Computed values

Neutral Si on the C site (SiC) (site 1 of 3) in 6H-SiC (48-atom supercell, C-rich conditions) was studied in PET-OMAD-S (machine-learned potential), where its formation energy equals 4.9 eV.

In incorporated on the Sn sublattice (InSn) in tetragonal Ba2ZrSnO6 [P4/mmm, tetragonal] (1 in every 4 substituted) was studied in GGA-PBE, where its substitution energy equals 2.0 eV.

rhombohedral SnSb2Te4 [R-3m, rhombohedral] was studied in HSEsol, where its calculated band gap equals 0.2 eV.

FeB-type TiSi [Pnma] was studied in LDA (VWN), where its density of states within about 0.2 eV of the Fermi level equals 0.302 states/eV per atom.

Within r²SCAN, a neutral Ta-on-Nb antisite (site 2 of 2) in TaNbN2 [Cm] (24-atom cell, from the pure elements) is found to have a formation energy of 0.1 eV.

Within DFT-LDA, orthorhombic Rb3AuGe4 [Pmmn, orthorhombic] is found to have a volume of 31 Å³ per atom. When it is measured, the volume is 32.68 Å³/atom (diffraction).

tetragonal WIrO4 [I41md, tetragonal] was studied in GGA-PBE, where its elastic constant C33 equals 396.1 GPa, its elastic constant C44 equals 75.58 GPa and its Poisson's ratio (Hill average) equals 0.365.

tetragonal LiAg3 [I4/mmm, tetragonal] was studied in GGA-PBEsol, where its density of states within about 0.4 eV of the Fermi level equals 0.279 states/eV per atom.

The (100) surface of InGa2As3 [I-4m2] (6.2 Å film) was studied in RPBE, where its ionization energy equals 4.7 eV.

Within GGA-PBE, the (110) surface of rutile HfO2 [P42/mnm] (6.9 Å film) is found to have an electron affinity of 3.5 eV. In experiments on HfO2 (phase not stated), the electron affinity is 2.7 eV.

hexagonal Mo3TlTe3 (0001) [P63/m, hexagonal] (4.6 Å thick) was studied in GGA-PBEsol, where its mean distance to the nearest neighbour equals 2.742 Å, its distance between the film's outermost nuclei equals 2.435 Å and its shortest distance between two atoms equals 2.569 Å.

Within GGA-PBEsol, monoclinic BiSb3Se2Te4 [Cm, monoclinic] is found to have a shortest distance between two atoms of 2.817 Å.